Computed values

## Sc₃CuAl₂ in P4/mmm
HSE06 results
bulk modulus: 84 GPa

## CdZn₄Se₂Te₃ in Cm, Sb_Te center (next to 3 Cd and 1 Zn), substitution level 1/9
SOGGA results
remark: doubtful: the moment doesn't fit the electron count, so bands are partly filled on this k-mesh
net spin moment of the cell: 0.556 μB
largest spin moment on one atom: 0.099 μB

## Ti5NiGa4 in P4/mmm
r²SCAN results
lattice constant a: 2.789 Å
lattice constant c: 19.24 Å
density: 6.403 g/cm³
mean distance to the nearest neighbour: 2.733 Å
shortest distance between two atoms: 2.604 Å

## MnPt₅ in C2/m
r²SCAN results
remark: not the ground state
bulk modulus: 236 GPa

## D022 TiAl3, bismuth substitutional on aluminum (site 2 of 2), 1/27 substitution
r²SCAN results
substitution energy: 1.47 eV

## La₄PdNi in P4/mcc
HSE06 results
remark: doubtful: it includes the strain energy of another functional's geometry
formation energy: -0.34 eV/atom

## V5WRu4 in P4/mmm, (110) surface, 6.3 Å film
BEEF-vdW results
remark: doubtful: it includes the strain energy of another functional's geometry
surface energy: 2.63 J/m2

## KV3O8 in P21/m
r2SCAN0 results
theoretical widest gap near the Fermi level: 4.451 eV
theoretical gap between filled and empty levels: 4.451 eV
lab value: band gap = 1.91 eV (powder, diffuse reflectance)

## TiTaAl₄ in I4̄m2, Ga_Al center (next to 8 Al and 4 Ti), substitution level 1/16
r²SCAN results
density of states within about 0.4 eV of the Fermi level: 0.455 states/eV per atom

## Ti₂Nb₃Ru₅ in C2/m, (100) slab, 12.9 Å slab
HSEsol results
work function: 4.13 eV

## MgBiO₃ in R3̄, (112̄0) slab, 8.4 Å slab
GGA-PBEsol results
theoretical band gap: 0.91 eV

## LaScCu₂Ni₂ in P3̄m1
PET-OMat-S (machine-learned potential) results
shear modulus (Hill average): 18.54 GPa
Young's modulus (Hill average): 51.84 GPa
highest zone-centre vibration of the computed cell: 221.6 cm⁻¹
energy of mixing from LaScCu4 and LaScNi4 in the P6/mmm structure: -9.123 meV/atom
Poisson's ratio (Hill average): 0.398
longitudinal speed of sound in a polycrystal: 4.023 km/s

## Nb₂Si in I4/mcm
PET-OMat-S (machine-learned potential) results
formation energy: -0.60 eV/atom

## HgPF₆Br in P1, nanosheet, 2 layers thick
PET-MAD-S 1.6+D3(BJ) (machine-learned potential) results
cleavage energy: 0.47 J/m2

## KCuSe in P6₃/mmc
HSE12s results
theoretical smallest direct gap: 1.491 eV

## MnFePt₂Ni₈ in C2/m
r²SCAN results
Poisson's ratio (Hill average): 0.294
longitudinal speed of sound in a polycrystal: 5.489 km/s
transverse speed of sound in a polycrystal: 2.964 km/s
elastic Debye temperature: 432.7 K

## CuSnSb in F4̄3m, (110) slab, 11.4 Å slab
TASK results
work function: 4.11 eV

## Bi2Ge2O7 in C2/m, (110) surface, 11.3 Å film
HSE12 results
electron affinity: 3.33 eV

## Au₃Sn₂Ge₂ in C2/m, (110) slab, 11.3 Å slab
MGGAC results
density of states within about 0.2 eV of the Fermi level: 0.343 states/eV per atom

## Pb₄SnS₃Se₂ in Imm2
r²SCAN results
lattice constant a: 4.257 Å
lattice constant b: 6.039 Å
lattice constant c: 21.32 Å

## MgIr₂O₆ in P4₂/mnm, (001) slab, 4.6 Å slab
LDA results
density of states within about 0.2 eV of the Fermi level: 1.273 states/eV per atom

## Heusler NbCo2Al in Fm-3m, Ga substituting for Al, 1 in 8
optPBE-vdW results
remark: doubtful: the average over energy may be far from the value at the Fermi level itself, and can even change the other way
spin polarisation near the Fermi level: 20.69 %

## Ta4V9 in R-3m, Mn substituting for V (6-fold site), 1 in 36
r²SCAN results
substitution energy: -0.33 eV

## LiAlSi₂O₆ in C2/c, (001) slab, 7.4 Å slab
GGA-PBEsol results
ionization energy: 6.23 eV